Li2PdF5 (space group Cc) was studied in r2SCAN meta-GGA, where its largest atomic moment equals 0.55 μB, its magnetisation equals 0.00 T and its lead of parallel spins over the best other order equals -55.3 meV per magnetic atom.
Within r2SCAN meta-GGA, Ti3Te (titanium telluride) (space group I-4) is found to have a largest atomic moment of 0.13 μB, a magnetisation of 0.03 T, a size of the spin polarisation at Fermi level of 12 % and a lead of parallel spins over the best other order of 1 meV per magnetic atom.
Mn2BaAsO6 (space group Cm) was studied in r2SCAN meta-GGA, where its largest atomic moment equals 3.12 μB, its magnetisation equals 0.00 T and its lead of parallel spins over the best other order equals -8 meV per magnetic atom.
Within r2SCAN meta-GGA, LuTiSi (space group P4/nmm) is found to have a largest atomic moment of 0.65 μB, a magnetisation of 0.10 T, a size of the spin polarisation at Fermi level of 33 % and a lead of parallel spins over the best other order of 4 meV per magnetic atom.
RbCuMn3Te4 (rubidium copper manganese telluride) (space group Imm2) was studied in r²SCAN+rVV10 (remark: the magnetic order is undecided), where its largest atomic moment equals 4.26 μB, its magnetisation equals 0.00 T, its size of the spin polarisation at Fermi level equals 0.0 % and its lead of parallel spins over the best other order equals -194 meV per magnetic atom.
Within r2SCAN meta-GGA, double perovskite MoScSr2O6 is found to have a largest atomic moment of 0.52 μB, a magnetisation of 0.09 T, a size of the spin polarisation at Fermi level of 100 % and a lead of parallel spins over the best other order of 18 meV per magnetic atom.
Within r²SCAN+rVV10, MnVB2O6 (space group P-1) is found to have a largest atomic moment of 3.52 μB, a magnetisation of 0.00 T and a lead of parallel spins over the best other order of -4 meV per magnetic atom.
Co3Fe6Ga3O16 (space group R3m) was studied in r²SCAN+U, where its largest atomic moment equals 3.99 μB, its magnetisation equals 0.00 T and its lead of parallel spins over the best other order equals -108 meV per magnetic atom.
MnGeO2(OH)2 (space group Fdd2) was studied in r²SCAN+U, where its largest atomic moment equals 4.20 μB, its magnetisation equals 0.00 T and its lead of parallel spins over the best other order equals -12 meV per magnetic atom.
CaMn2As2 (space group I4/mmm) was studied in r2SCAN meta-GGA, where its largest atomic moment equals 3.81 μB, its magnetisation equals 0.00 T and its lead of parallel spins over the best other order equals -393 meV per magnetic atom.
Within DFT (PBE), U5IrSb3 (uranium iridium antimonide) (space group P6_3/mcm) is found to have a largest atomic moment of 2.46 μB, a magnetisation of 0.72 T, a size of the spin polarisation at Fermi level of 65 % and a lead of parallel spins over the best other order of 32 meV per magnetic atom.
Ta2Co2NiSi (tantalum cobalt nickel silicide) (space group Ama2) was studied in r2SCAN meta-GGA, where its largest atomic moment equals 0.22 μB, its magnetisation equals 0.13 T, its size of the spin polarisation at Fermi level equals 12 % and its lead of parallel spins over the best other order equals 1 meV per magnetic atom.
Within r²SCAN+U, YCrSiO5 (space group C2/c) is found to have a largest atomic moment of 2.31 μB, a magnetisation of 0.00 T and a lead of parallel spins over the best other order of -11.9 meV per magnetic atom.
Within r2SCAN meta-GGA, UON (space group P4/nmm) is found to have a largest atomic moment of 0.96 μB, a magnetisation of 0.31 T and a lead of parallel spins over the best other order of 26 meV per magnetic atom.
Mn2Se2O7 (space group C2) was studied in HSE06 hybrid DFT, where its largest atomic moment equals 3.25 μB, its magnetisation equals 0.00 T and its lead of parallel spins over the best other order equals -47 meV per magnetic atom.
Within r2SCAN meta-GGA, MgFe2As2 (magnesium iron arsenide) (space group P2/c) is found to have a largest atomic moment of 3.05 μB, a magnetisation of 0.00 T, a size of the spin polarisation at Fermi level of 0.0 % and a lead of parallel spins over the best other order of -82 meV per magnetic atom.
Within r²SCAN+rVV10, LiMnP (lithium manganese phosphide) (space group P4/nmm) is found to have a largest atomic moment of 3.80 μB and a magnetisation of 0.00 T.
CoMnTe2O6 (space group Pmc2_1) was studied in r²SCAN+U, where its largest atomic moment equals 4.22 μB, its magnetisation equals 0.23 T and its lead of parallel spins over the best other order equals -25 meV per magnetic atom.
Ir3Mn3Ge2B (space group P-62m) was studied in r2SCAN meta-GGA (remark: the magnetic order is undecided), where its largest atomic moment equals 3.34 μB, its magnetisation equals 0.00 T, its size of the spin polarisation at Fermi level equals 0.0 % and its lead of parallel spins over the best other order equals -3 meV per magnetic atom.
cubic cesium sodium iron chloride was studied in DFT (PBE), where its largest atomic moment equals 3.87 μB, its magnetisation equals 0.00 T and its lead of parallel spins over the best other order equals -9 meV per magnetic atom. As measured, it has an ordered moment of 3.4 μB (for Fe, 1.5 K, neutron powder diffraction).
Within r2SCAN meta-GGA, Li5Sn intermetallic (space group F-43m) is found to have a largest atomic moment of 0.13 μB, a magnetisation of 0.11 T, a size of the spin polarisation at Fermi level of 100 % and a lead of parallel spins over the best other order of 75 meV per magnetic atom.
Within DFT (PBE), EuPtSi (europium platinum silicide) (space group P2_13) is found to have a largest atomic moment of 6.74 μB, a magnetisation of 1.21 T, a size of the spin polarisation at Fermi level of 75 % and a lead of parallel spins over the best other order of 4 meV per magnetic atom.
Within r2SCAN meta-GGA, Cr3RhN (chromium rhodium nitride) (space group Pm-3m) is found to have a largest atomic moment of 2.32 μB, a magnetisation of 0.00 T, a size of the spin polarisation at Fermi level of 0.0 % and a lead of parallel spins over the best other order of -324.6 meV per magnetic atom.
Within r²SCAN+U, Ag4Mn3O8 (silver manganese oxide) (space group P4_132) (remark: the magnetic order is undecided) is found to have a largest atomic moment of 2.78 μB and a magnetisation of 0.57 T.